MoSeS (space group C2/m) / HSE06@PBE / computed electronic band gap 1.3 eV; vs lab value: MoSeS (Janus 1H monolayer, P3m1): optical gap 1.75 eV (monolayer, 77 K, photoluminescence)
La3Si2 (space group P4/mbm), at 1 GPa / DFT-LDA / relative change in volume ΔV/V<sub>0</sub> -1.456 %
Cs4RhCuC4 (space group P-3m1) / PET-OMat-S (machine-learned potential) / atomic volume 29 Å³/atom
ScLaInAlO<sub>6</sub> (space group R3) / r²SCAN / computed electronic band gap 3.6 eV
HfPtS2Se2 (space group P2/m) / MACE-MPA-0+D3(BJ) (machine-learned potential) / B<sub>0</sub> 44 GPa
diamond-structure metallic lead / rev-vdW-DF2 / atomic volume 43 Å³/atom; vs lab value: Pb (Fm-3m): volume 30.33 Å³/atom (diffraction)
AlOCl (aluminum oxide chloride), 2D sheet / GGA-PBE / conduction band minimum below the vacuum level 1.9 eV
Cd<sub>2</sub>SSe (space group P4/mmm) / optB88-vdW / enthalpy of formation -0.6 eV atom⁻¹
GdAlO<sub>3</sub> (gadolinium aluminate) (space group R-3c), +3% uniaxial strain along [1-100] / GGA-PBE (remark: doubtful: the cells may differ in a second way, such as a distortion that only some of them made, so their differences needn't come from the stated change) / average lateral strain -0.623 %
ScGe<sub>2</sub>SbSe<sub>5</sub> (space group P3m1) / r²SCAN (remark: doubtful) / conduction-band effective mass 0.29 m_0
γ-Si3N4 (space group Fd-3m), +1.5% biaxial strain in the (001) plane / GGA-PBEsol / conduction-band effective mass 0.38 m_0; vs lab value: Si3N4 (amorphous): electron mass 0.5 m_e (film, approximate value)
SiGe (space group Cm), +2% biaxial strain in the (001) plane / Tersoff (force field) / total energy per atom referenced to zero strain 9.763 meV per atom / average of the two in-plane principal stresses (tension taken as positive) 3.562 GPa